With PBE0, we obtain for Cu2NiSiO4 (P2/m) (-0.8% uniaxial strain along [001]) a largest spin moment on one atom of 1.710 μB, an energy relative to the unstrained cell of 0.559 meV/atom and a uniaxial stress, positive in tension of -2.190 GPa.
Calculations on D03 triiron silicide (uniaxially strained by -3.6% along [110], zero transverse strain) with DFT-HSE06 yield a calculated band gap of 0.00 eV. In the lab, unstrained Fe3Si (Fm-3m) shows a band gap of 0 eV (metallic, no gap).
Calculations on MoOS₇W₃ (Pm, No. 6) with HSE06+D3(BJ) yield a calculated band gap of 1.23 eV.
Calculations on ordered In₀.₆Ga₀.₄P₀.₄As₀.₆ (C2, No. 5) with DFT-PBEsol yield a transverse speed of sound in a polycrystal of 2.594 km/s and an elastic Debye temperature of 295.2 K.
Calculations on La₃P₄Sn (Pm3̄m, No. 221) with DFT-PBEsol yield a volume of 25.9 Å³ per atom.
Calculations on In₂MgO₆Sn (P3̄m1, No. 164) with rVV10 yield a lowest optical phonon at the zone centre (negative if imaginary) of 55.98 cm⁻¹.
Calculations on CoF₆Ga (R3̄, No. 148) with CHGNet 0.3.0 (machine-learned potential) (remark: without LO-TO splitting) yield a highest zone-center phonon of 516 cm⁻¹.
With DFT-r2SCAN, we obtain for AlAs₃Ga₄N₂ (R3m, No. 160) a density of states within about 0.2 eV of the Fermi level of 0.092 states/eV per atom.
Calculations on BCaIr (P6̄m2, No. 187) with DFT-HSE06 (remark: doubtful: it includes the strain energy of another functional's geometry) yield a formation energy of -0.54 eV per atom.
With DFT-PBEsol, we obtain for GaAl3N4 (P-43m) a lowest optical phonon at the zone centre (negative if imaginary) of 242.7 cm⁻¹, a mean lattice thermal conductivity at 300 K of 116.8 W/(m K) and a mean lattice thermal conductivity at 300 K with a single isotope of each element of 122.6 W/(m K).
Calculations on GaTl₂Zr (I4/mmm, No. 139) with DFT-r2SCAN yield a formation energy of -0.06 eV per atom.
With DFT-HSE06, we obtain for MoTa₇ (P4/mmm, No. 123) a formation energy of -0.04 eV per atom.
Calculations on AlVO4 (F-43m) (-1% biaxial strain in the (001) plane) with DFT-HSE06 yield a calculated band gap of 5.07 eV.
Calculations on MgIr3 (Imm2) (at 6 GPa) with DFT-PBEsol yield a density of states within about 0.2 eV of the Fermi level of 0.451 states/eV per atom and a mean Fermi velocity of 5.693 10⁵ m/s.
With rVV10, we obtain for Hf₃S₂SeTe₃ (R3, No. 146) ((0001) in-plane biaxial strain of -1%) (remark: without LO-TO splitting) a highest zone-center phonon of 271 cm⁻¹.
Calculations on barium dioxide (Immm, No. 71) with DFT-PBEsol yield a volume of 17.8 Å³ per atom. Experiment gives BaO2 (I4/mmm) a volume of 16.33 Å³/atom (diffraction).
Calculations on Cu (Im-3m) with RPA@r2SCAN yield an energy relative to the fcc structure of 44.96 meV/atom.
Calculations on F₈Y₂Zn (C2/m, No. 12) with DFT (LDA) yield a calculated smallest direct gap of 6.592 eV.
With PET-OMat-S (machine-learned potential), we obtain for B₇N₄P₃ (I4̄m2, No. 119) (remark: without LO-TO splitting) a highest zone-center phonon of 1031 cm⁻¹.
With DFT-PBEsol, we obtain for BaCaS2 (R-3m) a formation energy of -2.14 eV per atom.
Calculations on stannous oxide (Pmn2₁, No. 31) (strained +1.5% in shear between [100] and [010]) with HLE16 yield a calculated smallest direct gap of 2.853 eV. As measured, unstrained SnO (P4/nmm) has a smallest direct gap of 2.5 eV.
With DFT-r2SCAN, we obtain for Al₂CFe₂La₂ (C2/m, No. 12) ((001) in-plane biaxial strain of +1.6%) a density of states within about 0.2 eV of the Fermi level of 0.633 states/eV per atom, an energy relative to the unstrained cell of 4.514 meV/atom and a mean in-plane stress, positive in tension of 2.271 GPa.
Calculations on CdPd₂Zn₆ (P6̄2m, No. 189) with rev-vdW-DF2 yield a density of states within about 0.2 eV of the Fermi level of 0.324 states/eV per atom.
With DFT-r2SCAN, we obtain for AlGa₂Ta (I4̄m2, No. 119) a resistivity times mean free path, ρλ (along c) of 60.26 10⁻¹⁶ Ω m².
Calculations on C₃F₃LaO₉Y₂ (Amm2, No. 38) with DFT-PBEsol (remark: doubtful) yield an electron effective mass of 5.65 electron masses.
Calculations on KLiNaS₄V (I4̄, No. 82) (constrained to the KNaLiVSe₄ lattice) with DFT-r2SCAN yield a mean distance to the nearest neighbour of 2.496 Å and a mean distance from the S site to its 3 nearest neighbours of 2.587 Å.
With r2SCAN+D3(BJ), we obtain for ordered Mg₀.₂₅Zn₀.₇₅Se₀.₅Te₀.₅ (P3m1, No. 156) ((0001) in-plane biaxial strain of -2.4%) a volume of 25.4 Å³ per atom.
Calculations on As₂In₄NP (Amm2, No. 38) with DFT-PBEsol yield a formation energy of -0.01 eV per atom.
With DFT-PBEsol, we obtain for ClF₆K (R3̄, No. 148) a formation energy of -1.28 eV per atom.
Calculations on CuNb₃Ru₄ (I4/mmm, No. 139) ((001) in-plane biaxial strain of -2.4%) with SevenNet-l3i5 (machine-learned potential) yield a volume of 15.3 Å³ per atom.
Calculations on CN₃Nb₂W₂ (P3m1, No. 156) with DFT (LDA) (remark: doubtful: it includes the strain energy of another functional's geometry) yield a formation energy of -0.93 eV per atom.
With DFT-r2SCAN, we obtain for ordered In₀.₆Al₀.₄P₀.₈Sb₀.₂ (Imm2, No. 44) a lowest optical phonon at the zone centre (negative if imaginary) of 45.98 cm⁻¹.